First-principles data

monoclinic zinc tungstate by BEEF-vdW (remark: without LO-TO splitting) → top zone-centre optical mode 863 cm^-1; vs observed: highest zone-centre phonon = 908 cm⁻¹ (wolframite, monoclinic, powder, 300 K, Raman scattering)
NaTl-type LiIn by r²SCANh → isotropic modulus of rigidity 23.0 GPa, isotropic Young's modulus 58.3 GPa, isotropic Poisson's ratio 0.269, elastic stiffness c11 54.2 GPa, elastic stiffness c12 36.0 GPa, elastic stiffness c13 36.0 GPa; vs observed: C11 = 56 GPa, C12 = 41.69 GPa (single crystal, 293 K, ultrasonic)
AlB2-type chromium diboride by r²SCAN+D4 → heat of formation -0.4 eV/atom; vs observed: formation enthalpy = -125.5 kJ/mol, or -0.4336 eV/atom (hexagonal, 298 K)
triclinic KAg₂SbS₃ (P1̄, No. 2) by r²SCAN+D4 → cell parameter a 6.741 Å, lattice parameter b 9.366 Å, lattice constant c 10.872 Å, unit-cell parameter α 90.67 °, β angle 93.18 °, γ 90.65 °
orthorhombic perovskite neodymium scandate by BLYP (remark: of the electrons alone, at long wavelengths) → refractive index (RI) 2.19, optical anisotropy Δn 0.0591; vs observed: NdScO3 (Pnma): refractive index = 2.15 (film, ellipsometry at 400 nm)
Na2SrGeS4 (R3c) by r2SCAN → volume 23 A^3/atom; vs observed: volume = 23.15 Å³/atom (296 K, diffraction)
Pb4V2O4(Se2O5)(SeO3)4 (Fdd2) by r²SCAN0 → heat of formation -1.3 eV/atom
Nowotny–Juza lithium zinc phosphide, single point on the r2SCAN geometry by G₀W₀@HSE06 → calculated energy band gap 2.3 eV; vs observed: band gap = 2.04 eV (direct)